Calculated properties

Calculations on ZrTiSi2 (No. 25) (at 6 GPa) with DFT (r2SCAN) yield a lattice constant a of 3.714 angstrom, a b of 7.539 angstrom, a c of 8.970 angstrom, a volumetric mass density of 5.165 g/cm^3, a ⟨d_NN⟩ of 2.633 angstrom and a shortest Ti–neighbor distance in the first coordination shell of 2.575 angstrom.
Calculations on AuAg3 (No. 25) with DFT (PBEsol) yield a lattice constant a of 2.877 angstrom, a b of 4.707 angstrom, a c of 4.940 angstrom, a volumetric mass density of 12.92 g/cm^3 and a ⟨d_NN⟩ of 2.857 angstrom.
Calculations on Zr2HfS2Se4 (P3m1) (-1.5% biaxial strain in the (0001) plane) with r2SCAN+rVV10 yield a lattice constant a of 3.680 angstrom, a c of 18.40 angstrom, a volumetric mass density of 5.699 g/cm^3, a ⟨d_NN⟩ of 2.616 angstrom, a shortest Hf–neighbor distance in the first coordination shell of 2.537 angstrom and a d_max from Hf to its first coordination shell of 2.664 angstrom.
With r2SCAN+D3(BJ), we obtain for monoclinic MoTe2 (at 1 GPa) a lattice constant a of 6.320 angstrom, a b of 3.492 angstrom, a c of 13.59 angstrom, a volumetric mass density of 7.791 g/cm^3, a ⟨d_NN⟩ of 2.727 angstrom and a shortest Te–neighbor distance in the first coordination shell of 2.693 angstrom. Measurements on MoTe2 (monoclinic 1T', P21/m) find a = 6.335, b = 3.471, c = 13.853 Å (powder, 300 K, X-ray pair distribution function refinement, on the paper's own axes). Measurements on MoTe2 (β, monoclinic, P21/m) at ambient pressure find a density of 7.67 g/cm³.
With DFT (r2SCAN), we obtain for Ni2CuAl (P2/m) a lattice constant a of 4.168 angstrom, a b of 2.666 angstrom, a c of 4.294 angstrom, a volumetric mass density of 7.576 g/cm^3, a ⟨d_NN⟩ of 2.474 angstrom and a β (conventional cell) of 107.2 °.
Calculations on GeF4 (No. 43) with rev-vdW-DF2 (remark: doubtful) yield a lattice constant a of 8.782 angstrom, a b of 16.77 angstrom and a c of 4.444 angstrom.
With DFT (r2SCAN), we obtain for WMoIrRh (No. 47) a lattice constant a of 3.877 angstrom, a b of 3.888 angstrom, a c of 3.896 angstrom, a volumetric mass density of 16.25 g/cm^3 and a ⟨d_NN⟩ of 2.746 angstrom.
Calculations on Cu2ZnSiO2Se2 (No. 42) (at 8 GPa) with DFT (r2SCAN) yield a lattice constant a of 6.985 angstrom, a b of 7.191 angstrom, a c of 9.195 angstrom, a volumetric mass density of 5.904 g/cm^3, a ⟨d_NN⟩ of 1.950 angstrom and a ⟨d_NN⟩ (O site, 4-fold coordination) of 1.970 angstrom.